DFT-PBE predicts that TaCu (space group R-3m) has a volume of 15.7 Å^3/atom. In the lab, bulk HfO2 (monoclinic, P21/c) shows a smallest direct gap of 5.61 eV (powder, 300 K, diffuse reflectance). DFT (LDA) gives a HfO2(100) slab (space group P4_2/nmc) (8.9 Å slab) a calculated smallest direct gap of 3.294 eV. DFT (r2SCAN) predicts that a Ta3MoCo2(110) slab (space group Fmm2) (4.2 Å slab) (remark: doubtful: it includes the strain energy of another functional's geometry) has a surface energy γ of 2.97 J/m^2. LAK gives a neutral Nb vacancy (V_Nb) in TaNbO5 (space group C2/m) (28-atom host supercell, chemical potentials taken from the elemental phases) (remark: doubtful: it includes the strain energy of another functional's geometry) an energy of formation of 13.10 eV. DFT-PBE predicts that a two-dimensional (2D) nanosheet of Ga2TeSe (remark: doubtful) has an ionisation energy of 5.45 eV. WC gives Cu3NF3 (space group Pm-3m) (remark: doubtful: the average over energy may be far from the value at the Fermi level itself, and can even change the other way) a DOS near E_F (about ±0.4 eV) of 0.598 states/eV per atom. DFT-PBE predicts that a 2H-Si(0001) slab (slab thickness 15.9 Å, H-passivated) has a film thickness t between the outermost non-hydrogen atom centers of 13.46 Å and a shortest distance between non-H atoms of 2.353 Å. DFT-PBEsol predicts that the (100) surface of ZrSe2 (space group P21/c) (19.2 Å film) has a mean nearest-neighbour distance of 2.610 Å, a slab thickness between the outermost nuclei of 17.47 Å and a minimum atomic pair distance r_min of 2.508 Å. SevenNet-l3i5+D3(BJ) (machine-learned potential) gives Mg7ZnS6SeTe (space group Cm) an arithmetic mean of the Voigt and Reuss shear moduli of 16.08 GPa, an aggregate Young's modulus Y (VRH) of 44.02 GPa, a maximum zone-centre vibrational frequency of the computational cell of 392.6 1/cm, a ΔH_mix relative to Zn8S6SeTe (Cm) and Mg8S6SeTe (Cm) of 11.99 meV per atom, a Hill-averaged Poisson ratio of 0.369 and a v_L (polycrystal) of 5.250 km s⁻¹. DFT (r2SCAN) gives Li substituting for Cu in CuAl (space group P-6m2) (1 in 18) a DOS near E_F (about ±0.4 eV) of 0.231 states/eV per atom. DFT-PBEsol gives a Pt2GeSi(010) slab (space group Pmc2_1) (6.0 Å slab) a surface energy γ of 1.94 J/m^2. DFT-PBEsol gives a Nb2WCN2(010) slab (space group Amm2) (7.3 Å slab) a mean nearest-neighbour distance of 2.121 Å, a slab thickness between the outermost nuclei of 5.821 Å and a minimum atomic pair distance r_min of 1.999 Å. DFT (r2SCAN) predicts that RhNiPb4 (space group I422) has a volume of 21.9 Å^3/atom. revPBE+D3(BJ) predicts that the (11-20) surface of InBP2 (space group R3m) (5.5 Å film) has an ionisation energy of 4.11 eV. DFT (r2SCAN) gives a ZrWN2(11-20) slab (space group P-6m2) (3.6 Å slab) (remark: doubtful: it includes the strain energy of another functional's geometry) a surface energy γ of 1.38 J/m^2. Stillinger-Weber (force field) predicts that CdHg4S5 (space group Imm2) has a volume of 25.1 Å^3/atom. DFT (r2SCAN) gives the (10-10) surface of Ni2P (space group P-62m) (5.0 Å film) an E_vac − E_F of 4.92 eV. SevenNet-l3i5 (machine-learned potential) gives TaNbC2 (space group C2/m) a volume of 11.3 Å^3/atom. PET-MAD-S 1.6 (machine-learned potential) predicts that Si4C3Sn (space group P3m1) has an arithmetic mean of the Voigt and Reuss shear moduli of 92.83 GPa, an aggregate Young's modulus Y (VRH) of 229.8 GPa, a C11 of 251.9 GPa, a C12 of 87.92 GPa, a C13 of 70.89 GPa and a C33 of 362.8 GPa. DFT-PBE gives a hexagonal WN(11-20) slab (space group P-6m2) (5.7 Å slab) a surface energy γ of 1.66 J/m^2. HSE03 predicts that a neutral As vacancy (V_As) (site 3 of 3) in a sheet of Si2AsP (simulation box of 36 atoms) (remark: doubtful) has an electron affinity (EA) of 4.74 eV. DFT-PBE gives Al2AsP (space group P2_1/m) a volume of 23.0 Å^3/atom. DFT (r2SCAN) gives a Pb substitutional on Ti (Pb_Ti) in NaTiO2 (space group R3m) (1 in every 7 substituted) a DOS near E_F (about ±0.4 eV) of 0.330 states/eV per atom. DFT-PBE gives Ga3Al2P3As2 (space group Imm2) a hole effective mass (harmonic mean over directions) of 0.224 m₀. DFT-PBEsol gives a Cu substitutional on Co (Cu_Co) in CoP3 skutterudite (1 in every 8 substituted) a lattice constant a of 7.676 Å, a doped-site bond distance d_avg, averaged over the 6 nearest neighbours of 2.304 Å and a change in average atomic volume of 1.458 %. DFT-PBE gives a Si substitutional on B (Si_B) in cubic BN (1 in every 27 substituted) a lattice constant a of 3.653 Å, a doped-site bond distance d_avg, averaged over the 4 nearest neighbours of 1.700 Å and a change in average atomic volume of 2.304 %. In the lab, bulk ZrO2 (monoclinic, P21/c) shows a smallest direct gap of 5.3 eV (electron energy loss spectroscopy). HSE06@PBE gives the (010) surface of ZrO2 (space group Pca21) (10.2 Å film) a calculated smallest direct gap of 5.099 eV. hybrid DFT (HSE06) gives Rb3CuO2 (space group P2_1/c) a calculated largest gap near E_F of 3.170 eV and a calculated occupied-unoccupied gap of 3.170 eV. PET-OMat-S (machine-learned potential) predicts that SbP (space group Aem2) (remark: doubtful: it includes the strain energy of another functional's geometry) has a heat of formation of 0.24 eV per atom. HSE06@PBE predicts that NaLiTaNbO6 (space group R3) has a calculated energy band gap of 6.18 eV. r²SCAN+D3(BJ) predicts that Hf2S3Se (space group P3m1) has a lattice constant a of 3.660 Å and a c-axis length of 11.93 Å. DFT (r2SCAN) predicts that a neutral Al-on-Sb antisite in Al3As2Sb (space group I-4m2) (54-atom cell) has an average nearest-neighbor outward relaxation at the defect site of -0.054 Å and a maximum change in position of a host atom of 0.169 Å.